Computed values

Hg6TeS5 in P31m, trigonal by DFT (PBEsol) -> cell volume per atom 26.9 Å3/atom
CB4Cl6O in R3m, rhombohedral by DFT-LDA -> cell volume per atom 19.3 Å3/atom; vs measured: volume = 22.69 Å³/atom (292 K, diffraction)
TaZr4C3N2 in R-3m, rhombohedral by DFT (r2SCAN) -> cell volume per atom 12.3 Å3/atom
Ni3Ge4 in R-3m, rhombohedral by SevenNet-l3i5 (machine-learned potential) -> cell volume per atom 14.6 Å3/atom
NpO2F2 in R-3m by HSE06+D3(BJ) -> cell volume per atom 14.9 Å3/atom
Lu3La5Sb8 in R-3m, rhombohedral by DFT (r2SCAN) -> cell volume per atom 32.6 Å3/atom
Pd5NbSi in P4/mmm, tetragonal by DFT (PBEsol) -> cell volume per atom 15.0 Å3/atom
GeCl4 in C2/c by rev-vdW-DF2 -> cell volume per atom 28.9 Å3/atom; vs measured: GeCl4 (P21/c): volume = 29.76 Å³/atom (193 K, diffraction)
Pt8Zr in I4/mmm, tetragonal by DFT (r2SCAN) -> cell volume per atom 15.8 Å3/atom
Al2Se3 in Pna21, -1.6% uniaxial strain along [100] by PET-OMAD-S+D3(BJ) (machine-learned potential) -> cell volume per atom 20.5 Å3/atom; vs measured: unstrained Al2Se3 (Cc): volume = 24.63 Å³/atom (diffraction)
TlSbF6 in R-3m, rhombohedral, initial structure: C2/m by PET-MAD-S 1.6 (machine-learned potential) -> cell volume per atom 16.9 Å3/atom
Pd4Nb4Si3Ge in Pm, monoclinic, -3.6% uniaxial strain parallel to [010] by DFT (PBEsol) -> cell volume per atom 14.9 Å3/atom